First-principles data

In the lab, CdSe (P63mc) shows a volume of 28.05 Å³/atom (diffraction). According to SCAN, zinc-blende cadmium selenide (space group #216) has an average volume per atom of 28.6 Å³ per atom.
Experimentally, TiNiSb (F-43m) has a volume of 16.92 Å³/atom (diffraction). According to HSE06+D3, TiNiSb (space group F-43m) has an average volume per atom of 16.4 Å³ per atom.
At the BEEF-vdW level, orthorhombic LuNi (space group #62) shows an average volume per atom of 19.2 Å³ per atom.
Experimentally, LiAlO2 (P41212) has a volume of 10.43 Å³/atom (345 K, diffraction). According to r²SCAN+rVV10, tetragonal γ-lithium aluminum oxide has an average volume per atom of 10.3 Å³ per atom.
At the PBEsol level, rhombohedral CrF3 (chromium(III) fluoride) (space group #167) shows an average volume per atom of 11.8 Å³ per atom.
In the lab, FeTiO3 (R-3) shows a volume of 10.53 Å³/atom (diffraction). According to revPBE+D3, ilmenite (iron(II) titanate) has an average volume per atom of 10.3 Å³ per atom.
Measurements on K2S (Fm-3m) find a volume of 33.65 Å³/atom (diffraction). According to RPBE, K2S (space group Fm-3m) has an average volume per atom of 36.9 Å³ per atom.
Experimentally, CdS (P63mc) has a volume of 25.12 Å³/atom (diffraction). At the BEEF-vdW level, greenockite (cadmium sulphide) shows an average volume per atom of 26.6 Å³ per atom.
Experiment gives NaIO4 (I41/a) a volume of 14.18 Å³/atom (diffraction). According to LDA, scheelite-type sodium periodate (space group #88) has an average volume per atom of 12.8 Å³ per atom.
Measurements on Rb3Ta2AsS11 (Cc) find a volume of 25.67 Å³/atom (100 K, diffraction). According to MS2, monoclinic Rb3Ta2AsS11 (space group #9) has an average volume per atom of 27.1 Å³ per atom.
Experiment gives BaZnOS (Cmcm) a volume of 19.47 Å³/atom (240 K, diffraction). According to vdW-DF2, orthorhombic BaZnOS (barium zinc oxysulfide) (space group #63) has an average volume per atom of 21.3 Å³ per atom.
Experimentally, MgGa2S4 (C2/c) has a volume of 20.81 Å³/atom (diffraction). According to r²SCAN0, MgGa2S4 (space group C2/c) has an average volume per atom of 20.8 Å³ per atom.
In the lab, Cs2CuNbSe4 (Fddd) shows a volume of 33.39 Å³/atom (293 K, diffraction). At the LAK level, orthorhombic Cs2CuNbSe4 (space group #70) shows an average volume per atom of 35.1 Å³ per atom.
When CeMoO4Cl (Pc) is measured, the volume is 15.71 Å³/atom (297 K, diffraction). According to RPBE, monoclinic CeMoO4Cl (space group #7) has an average volume per atom of 17.0 Å³ per atom.
In the lab, Ca2MgSi2O7 (P-421m) shows a volume of 12.81 Å³/atom (297 K, diffraction). According to PBE0, Ca2MgSi2O7 (space group P-421m) has an average volume per atom of 12.8 Å³ per atom.
Experimentally, Rh2MnSn (Fm-3m) has a volume of 15.27 Å³/atom (diffraction). At the PBE0 level, Heusler Rh2MnSn (space group Fm-3m) shows an average volume per atom of 15.3 Å³ per atom.
As measured, MnCr2S4 (Fd-3m) has a volume of 18.45 Å³/atom (diffraction). At the revTPSS level, spinel manganese thiochromite shows an average volume per atom of 18.0 Å³ per atom.
Experiment gives Sb2O3 (Fd-3m) a volume of 17.10 Å³/atom (diffraction). According to revPBE+D3, Sb2O3 (space group Fd-3m) has an average volume per atom of 16.9 Å³ per atom.
When CrAs (Pnma) is measured, the volume is 15.57 Å³/atom (diffraction). According to PBE, CrAs (space group Pnma) has an average volume per atom of 15.5 Å³ per atom.
Measurements on Sr2YbNbO6 (P21/c) find a volume of 13.83 Å³/atom (295 K, diffraction). At the r²SCAN+D3 level, Sr2YbNbO6 (space group P21/c) shows an average volume per atom of 13.7 Å³ per atom.
In the lab, FeV2O4 (Fd-3m) shows a volume of 10.79 Å³/atom (diffraction). According to rVV10, cubic FeV2O4 has an average volume per atom of 10.8 Å³ per atom.
As measured, Ce2O3 (P321) has a volume of 15.80 Å³/atom (diffraction). According to PBEsol, A-type cerium sesquioxide has an average volume per atom of 14.8 Å³ per atom.
In the lab, ScPd (Pm-3m) shows a volume of 17.69 Å³/atom (diffraction). According to r²SCAN+rVV10, ScPd (space group Pm-3m) has an average volume per atom of 17.7 Å³ per atom.
According to PBE+D3, cubic Au2HfAl (space group #225) has an average volume per atom of 17.6 Å³ per atom.